First-principles data

## gold (Au) (Fm-3m), at 8 GPa
r2SCAN results
atomic volume: 16.8 A^3/atom
lab value: Au (Fm-3m) at ambient pressure: volume = 16.88 Å³/atom (293 K, diffraction)